DFT results

r2SCAN gives B$_5$P$_3$As$_2$ in No. 160 ((0001)-plane biaxial strain: +1%) an atomic volume of 13 Å^3/atom.

When unstrained CePtSi2 (Cmcm) is measured, the volume is 18.99 Å³/atom (diffraction). CHGNet 0.3.0 (machine-learned potential) gives CePtSi2 in Cmcm (-0.5% biaxial strain in the (100) plane) an atomic volume of 19 Å^3/atom.

Experiment gives AgInSe2 (I-42d) a volume of 27.27 Å³/atom (diffraction). PET-MAD-S 1.6 (machine-learned potential) gives AgInSe2 in R-3m an atomic volume of 22 Å^3/atom.

MACE-MPA-0 (machine-learned potential) gives CuVO$_2$S in No. 123 an atomic volume of 14 Å^3/atom.